Computed values

| formula | symmetry | measured | method | mean static relative permittivity ε_s | mean polar optical phonon energy [meV] | mean energy of the phonon modes ⟨E_ph⟩ [meV] |
|---|---|---|---|---|---|---|
| ordered Sn0.75Ge0.25O2 | Immm | - | r2SCAN meta-GGA | 12.0 | 74 | 50 |
| ordered Ga0.25Al0.75N | Cm | - | r2SCAN meta-GGA | 8.5 | 107 | 63 |
| ordered Mg0.75Zn0.25Se | P-43m | - | r2SCAN meta-GGA | 7.3 | 38 | 23 |
| c-boron nitride | - | static permittivity = 7.1 (300 K, infrared reflectivity) | r2SCAN meta-GGA | 6.9 | 162 | 107 |